{"compound": "BaCoO2", "space_group": "P3121", "method": "DFT-PBEsol", "average volume per atom [Å³/atom]": 15.9, "experiment": "volume 16.62 Å³/atom (diffraction)"}
{"compound": "Bi2Te3-type In2Te3", "method": "DFT-PBE", "near-Fermi-level density of states (DOS, window half-width ≈ 0.2 eV) [states/eV per atom]": 0.286}
{"compound": "GeHf2O6", "space_group": "C222", "method": "DFT (r2SCAN)", "enthalpy of formation [eV per atom]": -2.93}
{"compound": "ordered Cd0.2Zn0.8Te", "space_group": "I-4m2", "method": "DFT-PBE", "directionally averaged hole effective mass (harmonic mean) [m_0]": 0.170}
{"compound": "GeSiN2O", "space_group": "Cm", "method": "DFT-PBE", "average volume per atom [Å³/atom]": 13.2}
{"compound": "Gd2Ag3Cd8", "space_group": "I-42m", "method": "PBE+U", "enthalpy of formation [eV per atom]": -0.12}
{"compound": "PtMoSe4", "space_group": "P2/m", "method": "GFN1-xTB (tight binding)", "remark": "doubtful: it relaxed to a cell whose proportions differ from the given one's by over 8%", "K_0 [GPa]": 41}
{"compound": "cubic BaTiO3", "system": "uniaxial strain ε = +1% along [001]", "method": "revPBE", "remark": "doubtful", "directionally averaged hole effective mass (harmonic mean) [m_0]": 1.120}
{"compound": "NiSi", "space_group": "Pmmn", "system": "uniaxial strain ε = -1.2% along [010]", "method": "DFT (LDA)", "near-Fermi-level density of states (DOS, window half-width ≈ 0.2 eV) [states/eV per atom]": 0.269, "Fermi-surface average of v_F [10⁵ m/s]": 5.927, "strain energy [meV per atom]": 0.402, "uniaxial tensile stress (negative in compression) [GPa]": -0.928}
{"compound": "WN", "space_group": "P63mc", "method": "DFT-PBEsol", "enthalpy of formation [eV per atom]": -0.21, "experiment": "WN (δ, WC-type, P-6m2): formation enthalpy -24.5 kJ/mol (298 K)"}
{"compound": "ZrSnS4", "system": "sheet, +1% uniaxial strain in its plane, at right angles to a shortest lattice vector", "method": "DFT-PBE", "unit cell dimension a [Å]": 3.672, "unit-cell parameter b [Å]": 6.541, "average nearest-neighbor distance [Å]": 2.570, "separation of the outermost nuclei along the surface normal [Å]": 2.916, "shortest S–neighbor distance in the first coordination shell [Å]": 2.566, "longest S bond length in the first coordination shell [Å]": 2.661}
{"compound": "ordered GaSe0.75S0.25", "system": "freestanding sheet", "method": "DFT-PBEsol", "effective mass of electrons [m_0]": 0.21}
{"compound": "CuRuPCl", "space_group": "Pmm2", "method": "PBE+D3(BJ)", "enthalpy of formation [eV per atom]": 0.10}
{"compound": "ordered Ba0.5Ca0.5HfO3", "space_group": "Pmm2", "method": "SevenNet-l3i5 (machine-learned potential)", "average volume per atom [Å³/atom]": 14.4}
{"compound": "Ti3Mo3Al2C4", "space_group": "P3m1", "method": "DFT-PBEsol", "average volume per atom [Å³/atom]": 12.1}
{"compound": "Ba2HfO4", "space_group": "I4/mmm", "system": "-3% strain along [001], no Poisson relaxation", "method": "PET-OMat-S (machine-learned potential)", "lowest ω_opt(Γ) (< 0 if imaginary) [1/cm]": 90.92}
{"compound": "PtPdTe2S2", "space_group": "Pm", "system": "+0.8% biaxial strain parallel to (001)", "method": "optB88-vdW", "near-Fermi-level density of states (DOS, window half-width ≈ 0.2 eV) [states/eV per atom]": 0.353, "strain energy [meV per atom]": 0.394, "direction-averaged in-plane stress σ_ip (positive for tension) [GPa]": 0.754}
{"compound": "La2PbTiO6", "space_group": "I4/m", "method": "MACE-MPA-0 (machine-learned potential)", "enthalpy of formation [eV per atom]": -2.83}
{"compound": "Cd5STe4", "space_group": "R3m", "system": "+1.6% uniaxial strain along [11-20], other dimensions held", "method": "Stillinger-Weber (force field)", "strain energy [meV per atom]": 1.957, "uniaxial tensile stress (negative in compression) [GPa]": 1.220}
{"compound": "NbV", "space_group": "Cmmm", "system": "+1.2% biaxial strain parallel to (010)", "method": "DFT-PBEsol", "remark": "doubtful: the smearing may have much effect on the result", "strain energy [meV per atom]": 3.586}
{"compound": "In3B5N8", "space_group": "Pmm2", "method": "DFT (LDA)", "effective mass of electrons [m_0]": 0.28}
{"compound": "ordered Cd0.4Zn0.6S", "space_group": "R3m", "system": "+2.4% biaxial strain parallel to (0001)", "method": "DFT-PBE", "average volume per atom [Å³/atom]": 23.4}
{"compound": "alpha-MnTe", "system": "+2.4% biaxial strain parallel to (0001)", "method": "SevenNet-0 (machine-learned potential)", "remark": "doubtful: it relaxed to a cell whose proportions differ from the given one's by over 8%", "average volume per atom [Å³/atom]": 23.6, "experiment": "unstrained MnTe (P63/mmc): volume 25.20 Å³/atom (diffraction)"}
{"compound": "Bi", "space_group": "P4/nmm", "system": "P = 4.5 GPa", "method": "DFT (LDA)", "near-Fermi-level density of states (DOS, window half-width ≈ 0.2 eV) [states/eV per atom]": 0.504, "Fermi-surface average of v_F [10⁵ m/s]": 14.38}